Ca2P2Se6 (P21/c): theory against experiment

Volume
- experiment: 24.90 Å³/atom (diffraction)
- calculated, GGA-PBE: 25.67 Å³/atom
- calculated, PET-OMAD-S (machine-learned potential): 24.05 Å³/atom
- calculated, GGA-PBEsol: 24.03 Å³/atom
- calculated, HSE06 hybrid DFT: 25.43 Å³/atom
- calculated, r²SCAN+rVV10: 24.72 Å³/atom
- calculated, r2SCAN meta-GGA: 25.32 Å³/atom